When As<sub>2</sub>Sb<sub>2</sub>Se<sub>3</sub>Te<sub>3</sub> [Pm] is calculated with r²SCAN, the volume is 28.0 Å³ per atom.
We ran r2SCAN+D3(BJ) on C<sub>2</sub>H<sub>2</sub>N<sub>6</sub>O<sub>4</sub> [P2<sub>1</sub>/c] (at p = 4.5 GPa) and found that its volume is 9.2 Å³ per atom. When C2H2N6O4 (P21/c) at ambient pressure is measured, the volume is 11.47 Å³/atom (293 K, diffraction).
When Ti<sub>2</sub>Ni<sub>2</sub>SiGe [P2<sub>1</sub>/m] (at p = 12 GPa) is calculated with PET-OMat-S (machine-learned potential), the volume is 12.7 Å³ per atom.
We ran rev-vdW-DF2 on CdMgSe2 [Pmmn] and found that its volume is 27.0 Å³ per atom.